Crystal  Symmetry  Case  Functional  Remark  Result  lab value
rhombohedral VRuO₃  R3c, rhombohedral  -  DFT (PBEsol)  -  density 6.859 g/cm³; mean distance to the nearest neighbour 1.928 Å; lattice constant a 4.728 Å; lattice constant c 15.01 Å; mean distance from the V site to its 6 nearest neighbours 1.988 Å  -
PbCaF4  R-3m  -  DFT (PBE)  -  hole mass (harmonic mean over directions) 4.436 m_e  -
hexagonal TaCrN₂  P6̄m2, hexagonal  at 6 gigapascals  r2SCAN meta-GGA  -  density of states within about 0.2 eV of the Fermi level 0.550 states/eV per atom; mean Fermi velocity 1.888 10⁵ m/s; spin polarisation near the Fermi level 85.74 %; largest spin moment on one atom 1.079 μB  -
trigonal Ba₂TiVS₆  P3̄m1, trigonal  uniaxial strain ε = +1.5% along [112̄0]  DFT (PBEsol)  -  mean transverse strain -0.368 %  -
hexagonal Ta₃FeS₆  P6₃22, hexagonal  uniaxial strain ε = -1% along [0001]  DFT (PBEsol)  -  volume 15.8 Å³ per atom  -
tetragonal V₂Ir₃Cu₃  P4̄m2, tetragonal  -  PET-OMat-S (machine-learned potential)  without LO-TO splitting  highest zone-center phonon frequency 259 cm⁻¹  -
orthorhombic Co₃Ni₂Si₁₀  Immm, orthorhombic  -1% isotropic strain within the (100) plane  SevenNet-l3i5 (machine-learned potential)  -  energy relative to the unstrained cell 1.608 meV/atom; mean in-plane stress, positive in tension -2.050 GPa  -
rhombohedral K₆TaNbSe₈  R3, rhombohedral  -  PET-MAD-S 1.6 (machine-learned potential)  -  formation energy -1.35 eV per atom  -
BaScCoF7  C2/c  -  r2SCAN meta-GGA  -  largest spin moment on one atom 2.750 μB  -
rock-salt SnTe  Fm-3m  -  PBE+SOC  doubtful: the gap is so narrow that the bands may be crossed or inverted  computed band gap 0.10 eV  band gap 0.3 eV (rock-salt, 0 K, direct)
trigonal CaMg₂Sb₂  P3̄m1, trigonal  -  r2SCAN meta-GGA  without LO-TO splitting  highest zone-center phonon frequency 252 cm⁻¹  -
trigonal HgAs₂O₆  P3̄1m, trigonal  +1.5% isotropic strain within the (0001) plane  DFT (PBEsol)  -  volume 11.8 Å³ per atom  unstrained HgAs2O6 (P-31m): volume 11.28 Å³/atom (293 K, diffraction)
Ta5Nb2Ru7  P4/mmm  +3% biaxial strain in the (001) plane  DFT (PBEsol)  -  strain normal to the (001) plane -3.750 %  -
orthorhombic LiSr₂InSb₂  Pmn2₁, orthorhombic  sheared by +2.25% between the [010] and [001] axes  PET-MAD-S 1.6 (machine-learned potential)  -  energy relative to the unstrained cell 0.776 meV/atom; shear stress 0.353 GPa  -
rock-salt NaBr  Fm-3m  -3.6% biaxial strain in the (001) plane  PBE+D3(BJ)  -  volume 24.1 Å³ per atom  unstrained NaBr (Fm-3m): volume 26.64 Å³/atom (diffraction)
orthorhombic Pb₂HfTiO₆  Pmm2, orthorhombic  +0.5% isotropic strain within the (001) plane  HSE06 hybrid DFT  -  computed smallest direct gap 3.660 eV  -
monoclinic Si₅GeP₈  Pm, monoclinic  -  DFT (PBE)  -  formation energy 0.06 eV per atom  -
rhombohedral ScBiMn₂O₆  R3, rhombohedral  uniaxial strain ε = +1.2% along [0001]  DFT (PBEsol)  -  lattice constant a 5.317 Å; lattice constant c 14.00 Å; density 6.684 g/cm³; mean distance to the nearest neighbour 2.019 Å; shortest distance from Sc to its first shell of neighbours 2.111 Å; longest distance from Sc to its first shell of neighbours 2.172 Å  -
trigonal ZrSi₃C₄  P3m1, trigonal  -  DFT (PBEsol)  -  computed smallest direct gap 0.501 eV  -
tetragonal LiMnPO₄  P4̄2c, tetragonal  -  LAK  -  net magnetic moment 0.71 μB per atom  -
MoSTe  P-3m1  +1.6% biaxial strain in the (0001) plane, other dimensions held  SevenNet-l3i5+D3(BJ) (machine-learned potential)  -  energy relative to the unstrained cell 5.543 meV/atom; mean in-plane stress, positive in tension 2.587 GPa  -
LuLaTe₆  -  freestanding sheet, -1.5% in-plane biaxial strain  PET-MAD-S 1.6 (machine-learned potential)  -  energy relative to the unstrained cell 6.245 meV/atom; mean in-plane stress, positive in tension -2.922 N/m  -
orthorhombic EuRu₂Ga₁₀  Cmcm, orthorhombic  -  PBE+U  -  volume 17.3 Å³ per atom  -
trigonal CoNiTe₂  P3̄m1, trigonal  -  SevenNet-0 (machine-learned potential)  -  volume 18.1 Å³ per atom  -